First-principles data

Sr6CN2S (space group P4/mmm, No. 123) by PBEsol => atomic volume 25 A^3/atom
Li2HfMoO6 (space group R3, No. 146) by r2SCAN (remark: doubtful: it includes the strain energy of another functional's geometry) => E_f -2.6 eV per atom
PbSnPBi (space group R3m, No. 160) by PBEsol0 => calculated direct gap E_g,dir 1.011 eV
TiNiSi2 (space group P4/mmm, No. 123), -1.5% equibiaxial strain in (001) by PBE => calculated energy gap 0.0 eV
ordered HfS1.5Se0.5, two-dimensional structure by PBE => conduction band minimum below the vacuum level 5.1 eV
In2GaAl3N6 (space group Cm, No. 8) by PBE+D3 => calculated energy gap 1.7 eV
vanadium(V) sulfide (space group Cmmm, No. 65), P2/m starting geometry by PET-OMat-S (machine-learned potential) => total-energy difference E − E_Cmmm 0.00 meV/atom
Zn4Se2STe (space group Pm), -0.75% biaxial strain in the (010) plane by Stillinger-Weber (force field) => atomic volume 23 A^3/atom
HgBr2 (space group P42/nmc), -2% biaxial strain in the (001) plane by GW (G0W0@PBE) => calculated direct gap E_g,dir 2.444 eV; vs expt.: unstrained HgBr2 (Cmc21): band gap 3.3 eV
InPbS2 (space group P4/mmm, No. 123) by r2SCAN => density of states within about 0.2 eV of the Fermi energy 0.271 states/eV per atom, average Fermi velocity 6.604 10⁵ m/s
niobium diarsenide (space group C2/m, No. 12), under +4.5% shear between [010] and [100] by CHGNet 0.3.0 (machine-learned potential) => E_strained − E_unstrained 2.741 meV/atom, τ 1.125 GPa
CuInAsCl (space group I212121, No. 24), +1% equibiaxial strain in (100) by LDA (remark: doubtful) => density of states within about 0.2 eV of the Fermi energy 0.025 states/eV per atom